First-principles data

Mg2HgF6 (C2/m); HSE06; volume 13 Å³ per atom
BeBaGe (P6_3/mmc); r2SCAN; density 4.86 g/cm³; energy above competing phases 123 meV/atom; cohesive energy 3.59 eV/atom; states at Fermi level 0.31 per eV per atom
Pb2B5O9I (Pnn2); r2SCAN; density 5.52 g/cm³; energy above competing phases 4 meV/atom; cohesive energy 5.98 eV/atom
PtAc6I10 (P-1); r²SCAN+rVV10; density 6.06 g/cm³; cohesive energy 4.16 eV/atom
YRb2CsBr6 (C2/c); r²SCAN+rVV10; formation energy -2.1 eV per atom
AuAgTi6 (P4/mmm), without spin polarization; r2SCAN; volume 17 Å³ per atom
MnCrVO5 (C2/c); PBE+U; density 3.90 g/cm³
2H-CoBaO3 (P6_3/mmc); r²SCAN+U (remark: the magnetic order is undecided); magnetic moment 0.2 μB per atom
SrLiH3 (P6_3/mmc); r2SCAN; density 2.96 g/cm³; energy above competing phases 7 meV/atom; cohesive energy 2.68 eV/atom; vs lab value: SrLiH3 (perovskite, Pm-3m): density 2.877 g/cm³ (X-ray powder diffraction)
3R-ZrCl2; diffusion Monte Carlo on cohesion (with LDA's fixed nodes); cohesive energy by diffusion Monte Carlo 4.89 eV per atom
BaKGeSi3 (P2_1), without spin polarization; r2SCAN; density 3.61 g/cm³; cohesive energy 3.67 eV/atom; states at Fermi level 0.50 per eV per atom
Bi2AgF12 (P-1); PBE; volume 18 Å³ per atom; vs lab value: volume 15.20 Å³/atom (diffraction)